First-principles data

- LiGaSnS4 (I-4): PET-OMAD-S (machine-learned potential) (remark: without LO-TO splitting) highest zone-center phonon frequency 370 cm-1
- GeSi2 (P-3m1), -0.5% biaxial strain in the (0001) plane: GW (G0W0 from HSE06) calculated smallest direct gap 2.236 eV
- tetragonal FeCeGe3 (I4mm), +2% uniaxial strain along [001]: r²SCAN lowest optical phonon at the zone centre (negative if imaginary) 95.85 cm⁻¹
- hexagonal InCuSc (P63/mmc): HSE bulk modulus 83 GPa
- orthorhombic ordered Rb0.5Na0.5H (Amm2): GGA-PBEsol (remark: doubtful: the cell and its end members may not have kept one structure) energy of mixing from NaH and RbH in the P63/mmc structure 46.92 meV/atom
- hexagonal GaNbZrC (P63mc): DFT-LDA volume 14.9 Å³/atom
- rhombohedral InZnF6 (R-3): r²SCAN (remark: without LO-TO splitting) highest zone-center phonon frequency 549 cm-1
- Ag2HgGeTe4 (I-4), +1.5% biaxial strain in the (001) plane, other dimensions held: r2SCAN+D3(BJ)+SOC calculated band gap 0.00 eV
- rhombohedral ordered ZnAl0.5In1.5O4 (R-3m): AM05 (remark: doubtful: it includes the strain energy of another functional's geometry) formation energy -1.72 eV/atom
- orthorhombic GaInO3 (Cmc21), +1.5% uniaxial strain along [100]: RS-DDH calculated band gap 3.92 eV; vs measured: unstrained GaInO3 (β-Ga2O3 type, C2/m): band gap 3.3 eV (approximate)
- Ca2AlNO2 (Cmc21): GGA-PBEsol mean electron effective mass 0.36 m_e
- chalcopyrite CdGeAs2, at 2 GPa: PET-MAD-S 1.6+D3(BJ) (machine-learned potential) lowest optical phonon at the zone centre (negative if imaginary) 45.05 cm⁻¹
- trigonal C2NbMo3 (P-3m1): PET-MAD-S 1.6 (machine-learned potential) bulk modulus 248 GPa
- hexagonal Mg2Si (P-62m): rSCAN (remark: doubtful: it includes the strain energy of another functional's geometry) formation energy -0.13 eV/atom; vs measured: Mg2Si (Fm-3m): formation enthalpy -67 kJ/mol, or -0.23 eV/atom
- ScAlN2 (P-4m2): PET-MAD-S 1.6 (machine-learned potential) volume 12.4 Å³/atom
- LuCuSn (P63mc): GGA-PBEsol lowest optical phonon at the zone centre (negative if imaginary) 92.57 cm⁻¹